{"compound": "NbCu", "space_group": "P4/mmm", "method": "MACE-MPA-0 (machine-learned potential)", "heat of formation [eV/atom]": 0.07}
{"compound": "W₂Pt₄Ni₃", "space_group": "C2/m", "system": "under uniaxial strain of +2.4% in the [100] direction, other dimensions fixed", "method": "PET-OMat-S (machine-learned potential)", "strain energy [meV per atom]": 8.722, "σ (uniaxial, tension positive) [GPa]": 7.997}
{"compound": "C4H9N5", "space_group": "C2/c", "system": "-0.5% biaxial strain in the (001) plane", "method": "SG4", "remark": "doubtful", "reciprocal of the direction-averaged inverse hole effective mass [mₑ]": 3.571}
{"compound": "LaCuOSe (lanthanum copper oxyselenide)", "space_group": "P4/nmm", "method": "r2SCAN meta-GGA", "remark": "without LO-TO splitting", "highest Γ-point phonon frequency [cm⁻¹]": 442}
{"compound": "CsGeF3", "space_group": "R3c", "method": "r2SCAN meta-GGA", "reciprocal of the direction-averaged inverse hole effective mass [mₑ]": 1.295}
{"compound": "V₃Ru₂", "space_group": "P4/mmm", "system": "under biaxial strain of -1% in the (110) plane", "method": "DFT (PBEsol)", "remark": "doubtful", "strain energy [meV per atom]": 3.596}
{"compound": "Rb₂TeSeS₄", "space_group": "P1", "method": "HSE06 hybrid DFT", "maximum distance from Te to its first-shell neighbors [Å]": 2.859}
{"compound": "OsBi₆O₁₂", "space_group": "R3̄", "system": "at a pressure of 12 GPa", "method": "r2SCAN meta-GGA", "ΔV/V [%]": -8.964}
{"compound": "stannite-type Cu₂CdSnTe₄", "method": "r2SCAN meta-GGA", "unit-cell parameter a [Å]": 6.255, "lattice parameter c [Å]": 12.37, "ρ [g/cm³]": 5.961, "mean distance to the closest neighbouring atom [Å]": 2.644, "experimental value": "a = 6.198, c = 12.256 Å (stannite, 300 K), density 6.1318 g/cm³ (tetragonal, calculated from lattice parameters, X-ray diffraction)"}
{"compound": "AuCl3", "space_group": "P21/c", "system": "at 8 GPa", "method": "evGW0@PBEsol", "theoretical minimum vertical band gap [eV]": 2.398}
{"compound": "CaSnO₃ (calcium tin oxide)", "space_group": "R3̄", "system": "[11̄00], [112̄0] shear strain component = +0.75%", "method": "HSE06 hybrid DFT", "theoretical energy band gap [eV]": 4.73, "experimental value": "unstrained CaSnO3 (R-3): band gap 4.4 eV (powder, optical absorption)"}
{"compound": "Mn₂Ni₃Ge", "space_group": "P6₃/mmc", "method": "DFT (PBEsol)", "atomic volume [A^3/atom]": 12.1}
{"compound": "Ca₄H₆BrCl", "space_group": "C2/m", "system": "+3% axial strain in the [010] direction", "method": "B3PW91", "theoretical energy band gap [eV]": 3.05}
{"compound": "SrCuSeF", "space_group": "P4/nmm", "method": "DD-r²SCANH", "theoretical minimum vertical band gap [eV]": 2.801, "experimental value": "SrCuSeF (P4/nmm): band gap 2.8 eV (film, UV-vis-NIR optical transmission)"}
{"compound": "Ag₄Cl₂IBr", "space_group": "I4̄", "method": "r2SCAN meta-GGA", "heat of formation [eV/atom]": -0.52}
{"compound": "CrB-type YGe", "method": "PET-MAD-S 1.6 (machine-learned potential)", "bulk elastic modulus [GPa]": 71}